First-principles data

| formula | symmetry | method | calculated band gap [eV] | measured |
|---|---|---|---|---|
| Cs4Zn7Ga3Sb13 | R3c | r2SCAN | 0.19 | - |
| Y$_3$Pb$_2$SbTe$_8$ | C2/m | HSE06 | 1.78 | - |
| HgSr$_2$As$_2$ | Cmc2$_1$ | HSE06 | 0.70 | - |
| orthorhombic PdSe$_2$ | - | HSE06 | 0.59 | band gap 0.5 eV (layered pentagonal, optical transmission and reflection) |